{"formula": "B3 CaO", "xc": "AM05", "atomic volume [Å³/atom]": 17.5, "expt.": "CaO (Fm-3m): volume = 13.95 Å³/atom (298 K, diffraction)"}
{"formula": "O5Ta2", "sg": "Cmmm, orthorhombic", "case": "P = 3 GPa", "xc": "PBEsol", "atomic volume [Å³/atom]": 13.6, "expt.": "O5Ta2 (Pmmm) at ambient pressure: volume = 12.73 Å³/atom (diffraction)"}
{"formula": "PbTa5", "sg": "Cmmm, orthorhombic", "xc": "OFR2", "atomic volume [Å³/atom]": 18.5}
{"formula": "NiAs-type AsTi", "xc": "r2SCAN", "atomic volume [Å³/atom]": 17.6}
{"formula": "CoInSb", "sg": "F-43m", "xc": "MS1", "atomic volume [Å³/atom]": 19.2}
{"formula": "In2SSe5Y2", "sg": "Cm, monoclinic", "xc": "rVV10", "atomic volume [Å³/atom]": 28.9}
{"formula": "BaPtF", "sg": "R-3m", "xc": "r2SCAN", "atomic volume [Å³/atom]": 23.1}
{"formula": "tetrarooseveltite (AsBiO4)", "case": "(110) in-plane biaxial strain of -1.5%", "xc": "r2SCAN+D3(BJ)-ATM", "atomic volume [Å³/atom]": 12.4, "expt.": "unstrained AsBiO4 (I41/a): volume = 12.58 Å³/atom (diffraction)"}
{"formula": "AgAu4Ba2Cd2Zn", "sg": "C222, orthorhombic", "xc": "r2SCAN+SOC", "atomic volume [Å³/atom]": 24.5}
{"formula": "Hf2MnRh", "sg": "P4/mmm, tetragonal", "case": "uniaxially strained by +0.8% along [110]", "xc": "PBEsol", "atomic volume [Å³/atom]": 16.0}
{"formula": "In6NP5", "sg": "Pmm2, orthorhombic", "xc": "GFN1-xTB (tight binding)", "atomic volume [Å³/atom]": 24.9}
{"formula": "CuSi", "sg": "Immm, orthorhombic", "xc": "MACE-MPA-0 (machine-learned potential)", "atomic volume [Å³/atom]": 14.2}
{"formula": "AgAu2Ga2Sc", "sg": "P-3m1, trigonal", "xc": "r2SCAN+D3(BJ)+SOC", "atomic volume [Å³/atom]": 17.2}
{"formula": "CoNi5", "sg": "Cmmm, orthorhombic", "xc": "r2SCAN+rVV10", "atomic volume [Å³/atom]": 10.4}
{"formula": "CdSe3Zn2", "sg": "P3m1, trigonal", "xc": "PBEsol", "atomic volume [Å³/atom]": 24.2}
{"formula": "CaO3Zr", "sg": "R3c, rhombohedral", "xc": "PBEsol", "atomic volume [Å³/atom]": 13.1, "expt.": "CaO3Zr (Pm-3m): volume = 12.99 Å³/atom (diffraction)"}